First-principles data

Crystal & Space group & System & Method & Calculated smallest valence-to-conduction band gap at the same k-point [eV] & experimental value \\
\hline
ZrPI & #156 & free-standing 2D crystal, 2L & AM05 & 0.785 & - \\
Li$_3$AlGa$_2$S$_3$Se$_3$(0 1 0) & #8 & 11.0 Å thick layer & HSE06@PBE & 3.252 & - \\
ZrSSe & P3m1 & sheet, 1 layer & HSE06@PBE & 2.320 & - \\
GeSiO$_4$ & #113 & - & PBE0@PBE & 5.723 & - \\
monoclinic zirconia(0 1 0) & - & 10.5 Å thick layer & HSE06@PBE & 3.514 & bulk ZrO2 (monoclinic, P21/c): smallest direct gap 5.3 eV (electron energy loss spectroscopy) \\
GaAlN$_2$(1 0 0) & #31 & 6.3 Å thick layer & HSE06@PBE & 3.441 & - \\
silica (SiO$_2$) & - & (001) thin film, thickness of about 8 Å, with substitution of the outermost Si by Ge & PBE & 1.100 & - \\
3R-molybdenum ditelluride & - & free-standing 2D crystal, 2L & r2SCAN+rVV10 & 1.110 & bulk MoTe2 (P63/mmc): smallest direct gap 1.03 eV (room-temperature photoluminescence) \\